DFT results

When V3HfCN2 (Imm2) is calculated with PET-OMAD-S (machine-learned potential), the E_form is -1.01 eV/atom.
We ran WC on Ca2Rh3Zn (R-3m) (-1% uniaxial strain along [0001]) and found that its density of states within about 0.2 eV of the Fermi energy is 0.861 states/eV per atom.
When Li4HF3 (Pm-3m) (+0.75% uniaxial strain along [111]) is calculated with rSCAN, the calculated energy band gap is 7.71 eV.
When Re2Ta2S7Te (P3m1) is calculated with rev-vdW-DF2, the average volume per atom is 19.3 Å3/atom.
We ran rev-vdW-DF2 on Li (I4/mmm) and found that its Debye temperature ΘD from the average sound velocity is 391.6 K. Measurements on Li (Im-3m) find a Debye temperature of 335 K (referred to 0 K).
When Mg4RbSb3 (P4/mmm) (under uniaxial strain of -1% in the [001] direction) is calculated with r2SCAN+D4, the calculated energy band gap is 1.10 eV.
We ran PET-OMat-S (machine-learned potential) on NiCo8Rh2 (C2/m) and found that its average volume per atom is 11.6 Å3/atom.
When Mg2Pb3S3Se2 (Imm2) (at 6 GPa) is calculated with DFT (r2SCAN), the orientationally averaged effective hole mass (harmonic average) is 0.238 m₀.
When Ni5Rh4Ru (P3m1) is calculated with DFT (PBEsol), the density of states within about 0.2 eV of the Fermi energy is 1.667 states/eV per atom, the spin polarisation in the vicinity of the Fermi level is -35.08 % and the maximum spin magnetic moment on a single atom is 0.784 Bohr magnetons.
When Pt2CoTi3Si3 (P3m1) is calculated with MACE-MPA-0 (machine-learned potential), the second-order elastic constant C44 is 14.77 GPa, the Poisson's ratio (Voigt–Reuss–Hill average) is 0.413, the longitudinal sound velocity vl (polycrystalline) is 4.649 km/s, the speed of sound (shear waves, polycrystal) is 1.787 km/s and the Debye temperature ΘD from the average sound velocity is 237.2 K.
We ran DFT-LDA on RhZnF6 (R-3) and found that its density of states within about 0.2 eV of the Fermi energy is 0.837 states/eV per atom, its spin polarisation in the vicinity of the Fermi level is -90.78 % and its maximum spin magnetic moment on a single atom is 0.682 Bohr magnetons.
We ran MACE-MPA-0 (machine-learned potential) on Ga6IrTeSe (P-62m) and found that its maximum zone-centre phonon frequency ω_max of the modelled cell is 201.9 cm-1 and its configurational energy (P-62c ordering taken as zero) is 1.713 meV per atom.
When Sc8AsPBi6 (Immm) is calculated with DFT (PBEsol), the density of states within about 0.4 eV of the Fermi energy is 0.287 states/eV per atom.
When NiPtFe3Hf (Pmm2) (under 2.5 GPa pressure) is calculated with DFT (r2SCAN), the density of states within about 0.2 eV of the Fermi energy is 0.631 states/eV per atom, the spin polarisation in the vicinity of the Fermi level is -38.15 % and the maximum spin magnetic moment on a single atom is 2.945 Bohr magnetons.
We ran rSCAN on K2Mg2SbBi (I-4m2) (remark: doubtful: it includes the strain energy of another functional's geometry) and found that its configurational energy (P4mm ordering taken as zero) is -0.450 meV per atom.
We ran DFT (PBEsol) on Al4Ni6Rh3Ag3 (Cm) and found that its theoretical density is 8.790 g cm⁻³, its average nearest-neighbor distance ⟨dNN⟩ is 2.489 Å, its lattice parameter a is 10.31 Å, its lattice parameter b is 7.705 Å, its lattice constant c is 6.984 Å and its lattice angle β of the conventional cell is 131.9 degrees.
When Zr2SSe3 (Pm) is calculated with r2SCAN+rVV10, the mean distance d_avg of the 6 nearest atoms from the Zr site is 2.662 Å.
We ran DFT (r2SCAN) on YNbN2 (P63/mmc) and found that its lattice parameter a is 3.188 Å, its lattice constant c is 11.06 Å, its theoretical density is 7.155 g cm⁻³ and its average nearest-neighbor distance ⟨dNN⟩ is 2.280 Å.
When SnSiGeO6 (P1) (+0.8% (010) biaxial strain) is calculated with DFT (r2SCAN), the longest Si bond length in the first coordination shell is 1.637 Å and the out-of-plane strain ε⊥ for the (010) orientation is -0.862 %.
We ran r2SCAN+D3(BJ) on C5H4N2Se2 (P2_1/m) (under 0.5 GPa pressure) and found that its average volume per atom is 11.5 Å3/atom.
When Au3IrKC6N6 (P312) is calculated with vdW-DF2, the density of states within about 0.4 eV of the Fermi energy is 0.371 states/eV per atom.
We ran r2SCAN+D3(BJ) on C5H5NO3S (P2_1/c) (under 4 GPa pressure) and found that its longest C bond length in the first coordination shell is 1.382 Å and its dilatation ΔV/V is -12.41 %.
When BiNiAuAg (P3m1) is calculated with rev-vdW-DF2, the E_form is 0.29 eV/atom.
We ran PET-OMat-S (machine-learned potential) on Cd3MgS2Se2 (R3m) and found that its E_form is -0.80 eV/atom.
We ran DFT (r2SCAN) on AlIn7Sb8 (Amm2) (under uniaxial strain of -1% in the [010] direction) and found that its energy difference ΔE with respect to the unstrained lattice is 0.692 meV per atom and its uniaxial tensile stress (negative in compression) is -0.648 GPa.
When Sn3SeTe2 (I4/mmm) is calculated with DFT (r2SCAN), the lattice parameter a is 4.431 Å, the lattice constant c is 18.75 Å, the theoretical density is 6.230 g cm⁻³, the average nearest-neighbor distance ⟨dNN⟩ is 3.067 Å, the distance from tin to the closest atom in its first coordination shell is 2.999 Å and the longest Sn bond length in the first coordination shell is 3.221 Å.
We ran BEEF-vdW on InFe2O (I4_1/amd) (remark: not the ground state) and found that its average volume per atom is 17.1 Å3/atom.
When AgPd3Sc2 (P4mm) (-2% (001) biaxial strain) is calculated with r2SCAN+rVV10, the density of states within about 0.2 eV of the Fermi energy is 0.571 states/eV per atom.
When HfO2 (Pa-3) (in the PtO2 lattice) is calculated with M06-SX, the calculated smallest direct gap is 7.189 eV and the 50th-percentile optical transition energy is 12.48 eV. As measured, unstrained HfO2 (monoclinic, P21/c) has a smallest direct gap of 5.61 eV (powder, 300 K, diffuse reflectance).
When C3IN (P21/m) (on the lattice of C3BrN) is calculated with DFT (r2SCAN), the electron effective mass is 0.72 m₀.
We ran DFT (PBEsol) on NiHf4Ta5 (P4/mmm) and found that its density of states within about 0.2 eV of the Fermi energy is 1.206 states/eV per atom.
We ran OFR2 on Sn3Cu5Ni4 (P3m1) and found that its density of states within about 0.4 eV of the Fermi energy is 0.473 states/eV per atom.